Simulation summary

Within vdW-DF-cx, trigonal Zn6SeTe5 [P3m1, No. 156] (-2% [1-100] uniaxial strain) is found to have a cell volume per atom of 27.2 Å^3/atom. cubic barium titanate (-1% (111) biaxial strain) was studied in DFT-PBE, where its cell volume per atom equals 12.9 Å^3/atom. In experiments on unstrained BaTiO3 (Pm-3m), the volume is 12.86 Å³/atom (diffraction).